Simulation summary

When Hf3CoRh2 (P4/mmm) is calculated with r2SCAN meta-GGA, the theoretical electronic band gap Eg with SOC included is 0.00 eV.
We ran HSE06 hybrid DFT on K₂CdSb₂ (C2/m, monoclinic) and found that its theoretical electronic band gap Eg with SOC included is 0.00 eV.
When Sr₂UHfP₄ (P2/m, monoclinic) is calculated with r2SCAN meta-GGA, the theoretical electronic band gap Eg with SOC included is 0.00 eV.
We ran r2SCAN meta-GGA on Ti8Pt3Ag (P4/mmm) and found that its theoretical electronic band gap Eg with SOC included is 0.00 eV.
When YSn₃S₆ (P2₁/m, monoclinic) is calculated with HSE06 hybrid DFT, the theoretical electronic band gap Eg with SOC included is 0.00 eV.
When Zr3Au (Pm-3n) is measured, the band gap is 0 eV (a metal, no gap). When A15 Zr₃Au (Pm3̄n, cubic) is calculated with r2SCAN meta-GGA, the theoretical electronic band gap Eg with SOC included is 0.00 eV.
We ran r2SCAN meta-GGA on MgAuGa (F-43m) and found that its theoretical electronic band gap Eg with SOC included is 0.00 eV.
We ran r2SCAN+rVV10 on Ag₃SiTe₄ (I4̄2m, tetragonal) and found that its theoretical electronic band gap Eg with SOC included is 0.00 eV.
We ran HSE06 hybrid DFT on TlCuPaTe₄ (P2₁/m, monoclinic) and found that its theoretical electronic band gap Eg with SOC included is 0.00 eV.
When La₂PtAl (Amm2, orthorhombic) is calculated with r2SCAN meta-GGA, the theoretical electronic band gap Eg with SOC included is 0.00 eV.
We ran r2SCAN meta-GGA on Ba₂CaBiO₅ (Cmc2₁, orthorhombic) and found that its theoretical electronic band gap Eg with SOC included is 0.00 eV.
When Sr₃In₂Si₄ (C2/m, monoclinic) is calculated with HSE06 hybrid DFT, the theoretical electronic band gap Eg with SOC included is 0.00 eV.
When LaTa₂Ru₃ (P4/mmm, tetragonal) is calculated with r2SCAN meta-GGA, the theoretical electronic band gap Eg with SOC included is 0.00 eV.
We ran HSE06 hybrid DFT on Sc₆As₂Te₃Se (C2/m, monoclinic) and found that its theoretical electronic band gap Eg with SOC included is 0.00 eV.
We ran r2SCAN meta-GGA on Sr2IrAu3Ge4 (P-4m2) and found that its theoretical electronic band gap Eg with SOC included is 0.00 eV.
When HfZr₃Co₈ (R3m, rhombohedral) is calculated with r2SCAN meta-GGA, the theoretical electronic band gap Eg with SOC included is 0.00 eV.
We ran r2SCAN+rVV10 on Hg6As2ICl2 (P-1) and found that its theoretical electronic band gap Eg with SOC included is 0.00 eV.
When Bi₃AuSe₂ (P3̄m1, trigonal) is calculated with HSE06 hybrid DFT, the theoretical electronic band gap Eg with SOC included is 0.00 eV.
We ran r2SCAN meta-GGA on Hf₅FeCo₄ (P4/mmm, tetragonal) and found that its theoretical electronic band gap Eg with SOC included is 0.00 eV.
When HfTaRu₂ (P4/mmm, tetragonal) is calculated with r2SCAN meta-GGA, the theoretical electronic band gap Eg with SOC included is 0.00 eV.
We ran r2SCAN meta-GGA on HfNbMn₂ (P4/mmm, tetragonal) and found that its theoretical electronic band gap Eg with SOC included is 0.00 eV.
We ran HSE06 hybrid DFT on Ni₂SnTe (P6̄m2, hexagonal) and found that its theoretical electronic band gap Eg with SOC included is 0.00 eV.
When ScHf₄S₈ (R3̄m, rhombohedral) is calculated with r2SCAN meta-GGA, the theoretical electronic band gap Eg with SOC included is 0.00 eV.
We ran HSE06 hybrid DFT on Au₄In₂BiSb (I4/mmm, tetragonal) and found that its theoretical electronic band gap Eg with SOC included is 0.00 eV.
When WTeSe (C2/m, monoclinic) is calculated with HSE06 hybrid DFT, the theoretical electronic band gap Eg with SOC included is 0.00 eV.
We ran r2SCAN meta-GGA on Sc₂AgSn (P4/mmm, tetragonal) and found that its theoretical electronic band gap Eg with SOC included is 0.00 eV.
When YAuTe₂ (Amm2, orthorhombic) is calculated with HSE06 hybrid DFT, the theoretical electronic band gap Eg with SOC included is 0.00 eV.
When TiPt₇ (I4/mmm, tetragonal) is calculated with r2SCAN meta-GGA, the theoretical electronic band gap Eg with SOC included is 0.00 eV.
We ran HSE06 hybrid DFT on Ge₈Te₇Se (R3m, rhombohedral) and found that its theoretical electronic band gap Eg with SOC included is 0.53 eV.
We ran r2SCAN+rVV10 on La₆CuTe₅ (C2/m, monoclinic) and found that its theoretical electronic band gap Eg with SOC included is 0.00 eV.
When Pd₂PtGa (Fmmm, orthorhombic) is calculated with r2SCAN meta-GGA, the theoretical electronic band gap Eg with SOC included is 0.00 eV.
When Zr6PtIn (Pm-3) is calculated with r2SCAN meta-GGA, the theoretical electronic band gap Eg with SOC included is 0.00 eV.